With r2SCAN+rVV10, we obtain for In2GeSe4 (C2/m, monoclinic) a computed energy band gap of 0.27 eV.
Calculations on the mercury indium telluride HgIn4Te3 (P2/c, monoclinic) with hybrid DFT (HSE06) yield a computed energy band gap of 0.00 eV.
With hybrid DFT (HSE06), we obtain for gamma-InSe a computed energy band gap of 1.15 eV. When it is measured, the band gap is 1.32 eV (rhombohedral, indirect).
Calculations on LiCaN (P42/mmc) with hybrid DFT (HSE06) yield a computed energy band gap of 2.06 eV.
Calculations on the praseodymium tantalum oxide PrTaO4 (I4_1/amd, tetragonal) with DFT (r2SCAN) (remark: 4f levels left out) yield a computed energy band gap of 5.14 eV.
With r2SCAN+rVV10, we obtain for the potassium lead oxide K2PbO2 (P-1, triclinic) a computed energy band gap of 2.17 eV.
With hybrid DFT (HSE06), we obtain for ordered In1.75Al0.25Se5 (Cm, monoclinic) a computed energy band gap of 1.72 eV.
Calculations on Ag2SnSeS2 (Cmc21) with r2SCAN+rVV10 yield a computed energy band gap of 0.43 eV.
Calculations on YSeF (P6_3/mmc, hexagonal) with hybrid DFT (HSE06) yield a computed energy band gap of 2.71 eV.
Calculations on the hafnium manganese germanide HfMnGe (Pnma, orthorhombic) with DFT (r2SCAN) yield a computed energy band gap of 0.00 eV.
With r2SCAN+rVV10, we obtain for Ga15NiSi8Te8 (C2, monoclinic) a computed energy band gap of 0.00 eV.
Calculations on Nb2As4O15 (P21) with hybrid DFT (HSE06) yield a computed energy band gap of 5.41 eV.
Calculations on Cu2Al2Te3Se (C2) with hybrid DFT (HSE06) yield a computed energy band gap of 2.03 eV.
Calculations on the lithium titanium oxide Li2Ti6O13 (C2/m, monoclinic) with hybrid DFT (HSE06) yield a computed energy band gap of 4.69 eV. Experiment gives it a band gap of 3.52 eV (powder).
With hybrid DFT (HSE06), we obtain for the lanthanum silver tin selenide La3AgSnSe7 (P6_3, hexagonal) a computed energy band gap of 2.31 eV.
Calculations on NaCl-type SrTe with G0W0 with spin-orbit coupling yield a computed energy band gap of 3.08 eV. Experimentally, it has a smallest direct gap of 3.6 eV (optical spectroscopy).